DFT results

Calculations on TiMoRu3Ir3 (P4mm) with r²SCAN yield a density of 14.89 g/cm³, a mean distance to the nearest neighbour of 2.691 Å, a lattice constant a of 3.856 Å, a lattice constant c of 7.674 Å and a mean distance from the Ir site to its 12 nearest neighbours of 2.726 Å.
Calculations on rock-salt lanthanum nitride (Fm-3m) with PBEsol yield a bulk modulus of 130 GPa. In experiments on it, the bulk modulus is 135.5 GPa (powder, high-pressure XRD).
Calculations on ordered BaZr0.5Ti0.5O3 (P4/mmm) with PBE yield a volume of 14.3 Å³/atom.
Calculations on ordered W0.25Mo0.75 (P2/m) (under uniaxial strain of +4.5% in the [100] direction, other dimensions fixed) with PBEsol yield a density of states within about 0.2 eV of the Fermi level of 0.590 states/eV per atom, a mean Fermi velocity of 6.741 10⁵ m/s, an energy relative to the unstrained cell of 37.08 meV/atom and a uniaxial stress, positive in tension of 17.12 GPa.
With PET-OMAD-S (machine-learned potential), we obtain for PbZrO3 (lead zirconium oxide) (P4mm) (remark: without LO-TO splitting) a highest zone-center phonon frequency of 535 cm-1.
With PBE+U, we obtain for CdFeTi2O6 (Pmc21) a net magnetic moment of 0.00 μB/atom.
With PBE, we obtain for ZrSn3S8 (R-3m) (-0.75% biaxial strain in the (0001) plane) a volume of 24.2 Å³/atom.
With PET-OMat-S (machine-learned potential), we obtain for ordered Ba0.5Sr0.5HfPd2Bi2 (R3m) an elastic constant C44 of 21.50 GPa.
Calculations on K2ZrMoO6 (P4/mmm) (pressure: 8 GPa) with r²SCAN yield a density of states within about 0.2 eV of the Fermi level of 0.108 states/eV per atom.
With PBEsol, we obtain for tetragonal germanium oxide (under uniaxial strain of +2% in the [100] direction, other dimensions fixed) a lowest optical phonon at the zone centre (negative if imaginary) of 161.2 cm⁻¹, a mean electronic relative permittivity of 4.508 and a long-wavelength refractive index (mean over directions) of 2.123. As measured, unstrained GeO2 (P42/mnm) has an electronic permittivity of 4.1 (in the basal plane). As measured, unstrained GeO2 (tetragonal, rutile, P42/mnm) has a refractive index of 2.05.
Calculations on PtHgIn (R3m) with LDA (remark: doubtful: it includes the strain energy of another functional's geometry) yield an energy relative to the P3m1 order with 67% unlike pairs of -11.14 meV/atom.
With optB88-vdW, we obtain for SbInSe2Te (R3m) (remark: doubtful: the gap is so narrow that the bands may be inverted) a mean electron effective mass of 0.25 m_e.
Calculations on Bi3PO7 (P-1) with PBE yield a volume of 14.0 Å³/atom.
Calculations on SrInSn (P63/mmc) with vdW-DF-C09 yield an elastic constant C44 of 30.68 GPa, a Poisson's ratio (Hill average) of 0.256, a longitudinal speed of sound in a polycrystal of 3.378 km/s, a transverse speed of sound in a polycrystal of 1.934 km/s and an elastic Debye temperature of 204.5 K.
Calculations on 3R-WS2 (R3m) (+1.6% uniaxial strain along [11-20]) with PBE+D3(BJ) yield a volume of 17.5 Å³/atom. Experiment gives unstrained WS2 (R3m) a volume of 17.74 Å³/atom (diffraction).
Calculations on Na2HgO2 (I4/mmm) (+1.6% isotropic strain within the (001) plane) with PBE yield a lattice constant a of 3.523 Å, a lattice constant c of 13.45 Å, a density of 5.541 g/cm³, a mean distance to the nearest neighbour of 2.143 Å, a shortest distance from Hg to its first shell of neighbours of 2.009 Å and a longest distance from Hg to its first shell of neighbours of 2.009 Å. In experiments on unstrained Na2HgO2 (I4/mmm), a = 3.42 Å.
With LDA, we obtain for BiSbS3 (C2/m) (remark: doubtful: it includes the strain energy of another functional's geometry) a formation energy of -0.42 eV/atom.
Calculations on BaSe3 (P-421m) (+0.75% biaxial strain in the (001) plane) with PET-OMAD-S (machine-learned potential) yield a lowest optical phonon at the zone centre (negative if imaginary) of 55.45 cm⁻¹.
Calculations on a nanosheet of ordered As2S1.5Se1.5 (in the unit cell of Sb4S3Se3) with TPSS (remark: doubtful) yield an ionization energy of 5.74 eV.
Calculations on Si2CGe (R3m) with PBE yield a density of states within about 0.2 eV of the Fermi level of 0.099 states/eV per atom.
Calculations on InScAl4N6 (P3m1) with MACE-MPA-0 (machine-learned potential) yield a volume of 12.1 Å³/atom.
With EAM (force field), we obtain for Ti4PtAl7 (Pmmm) (remark: without LO-TO splitting) a highest zone-center phonon frequency of 296 cm-1.
With PBE, we obtain for alpha-vanadia (Pmmn) (-1.5% isotropic strain within the (100) plane) a hole mass (harmonic mean over directions) of 2.951 m_e, an energy relative to the unstrained cell of 1.891 meV/atom and a mean in-plane stress, positive in tension of -1.467 GPa.
Calculations on L12 CuPt3 with MS2 yield a density of states within about 0.2 eV of the Fermi level of 0.749 states/eV per atom.